compound, symmetry, system, method, remark, result, experimental value
O2Si, No. 40, -, r2SCAN meta-GGA, -, onset of strong absorption (10 per μm) 8.495 eV; reflectance at 589 nm 3.506 %; refractive index at 589 nm 1.461; extinction coefficient at 589 nm 0.000; refractive index at 193 nm 1.574; extinction coefficient at 193 nm 0.000, "O2Si (quartz, P3121): refractive index 1.553 (at 589.3 nm, 293 K)"
D88 Ge3Mn5, -, -1.2% (0001) biaxial strain, r2SCAN meta-GGA, -, density of states within about 0.4 eV of the Fermi level 0.413 states/eV per atom; spin polarisation near the Fermi level -24.26 %; largest spin moment on one atom 3.358 μB, "Ge3Mn5 (P63/mcm): ordered moment 3.32 μB (for Mn, roughly, the larger of two Mn sites, at 5 K, by neutron diffraction, on a powder)"
Al8NiTa2Ti, No. 25, -, r2SCAN meta-GGA, -, volume 15 Å³ per atom, -
O6Pb2SnZr, No. 123, -, RPA@r2SCAN, -, energy of formation -2.1 eV per atom, -
Cd5HgS4Se2, No. 156, -, SevenNet-0 (machine-learned potential), -, lowest optical phonon at the zone centre (negative if imaginary) 19.57 cm⁻¹, -
S3W, No. 60, under 1 GPa pressure, rev-vdW-DF2, -, computed band gap 0.7 eV, -
ordered RhAl0.5In0.5, No. 164, -, DFT (PBEsol), -, volume 15 Å³ per atom, -
CoFe, No. 166, -, rMS-RPBEl, -, energy of formation 0.0 eV per atom, -
MoOsTa2, No. 225, +3% (111) biaxial strain, AM05, -, density of states within about 0.2 eV of the Fermi level 0.266 states/eV per atom; mean Fermi velocity 4.585 10⁵ m/s, -
Hf5Te4, No. 87, -, r2SCAN meta-GGA, -, lattice constant a 10.70 Å; lattice constant c 3.788 Å; density 10.74 g/cm³; mean distance to the nearest neighbour 2.923 Å; shortest distance from Te to its first shell of neighbours 2.902 Å; longest distance from Te to its first shell of neighbours 3.089 Å, -
Se8SnV2Zr, No. 164, FM spin arrangement, DFT-LDA, -, net moment 0.2 μB per atom, -
AgCu4In2Ni5, No. 8, -, r2SCAN meta-GGA, -, volume 13 Å³ per atom, -
CuLa2Pd3Si4, No. 115, -, DFT (PBEsol), -, volume 18 Å³ per atom, -
ordered In0.5Al0.5P0.5Sb0.5, No. 156, -, DFT (PBEsol), -, density of states within about 0.2 eV of the Fermi level 0.094 states/eV per atom; shear modulus (Hill average) 25.63 GPa; Young's modulus (Hill average) 66.73 GPa; elastic constant C11 88.99 GPa; elastic constant C12 40.26 GPa; elastic constant C13 32.28 GPa, -
CaZn2As2, P4/nmm, on the lattice of CaCu2As2, r2SCAN meta-GGA, -, computed band gap 0.0 eV, -
IrMn3RhSe8, No. 8, under 1 GPa pressure, DFT (PBEsol), not the ground state, density of states within about 0.4 eV of the Fermi level 0.496 states/eV per atom; spin polarisation near the Fermi level -1.61 %; largest spin moment on one atom 4.066 μB, -
AlCuZr, No. 74, -1.5% uniaxial strain parallel to [010], DFT (PBEsol), -, "density of states within about 0.2 eV of the Fermi level 1.150 states/eV per atom; energy relative to the unstrained cell 2.405 meV/atom; uniaxial stress, positive in tension -3.352 GPa", -
AuS3ScSn, No. 63, -, DFT (PBEsol), doubtful: the gap is so narrow that the bands may be inverted, mean electron mass 0.29 electron masses, -
Ag3Al4Ni6Rh3, No. 8, -, MACE-MPA-0 (machine-learned potential), -, lowest optical phonon at the zone centre (negative if imaginary) 71.54 cm⁻¹, -
Ba2Br3I3Pb, No. 190, -, ωB97X, doubtful: it includes the strain energy of another functional's geometry, energy relative to the P-62m order 80.21 meV/atom, -
ordered Si0.5Sn0.5, No. 186, "under biaxial strain of +3% in the (0001) plane, other dimensions fixed", DFT (PBEsol), without LO-TO splitting, top optical phonon 322 cm⁻¹, -
FeMoO6Sr2, No. 225, -, DFT (PBEsol), -, lattice constant a 7.866 Å; density 5.773 g/cm³; mean distance to the nearest neighbour 2.105 Å, "a = 7.888 Å (double perovskite); FeMoO6Sr2 (double perovskite, P4/mmm): density 5714 kg/m³"
Cr4Mg, No. 87, -, PET-OMat-S (machine-learned potential), -, elastic constant C44 26.68 GPa; Poisson's ratio (Hill average) 0.365; longitudinal speed of sound in a polycrystal 5.850 km/s; transverse speed of sound in a polycrystal 2.698 km/s; elastic Debye temperature 388.1 K, -
Cr2N4VW, No. 156, -, v2-sregTM, -, computed band gap 0.0 eV, -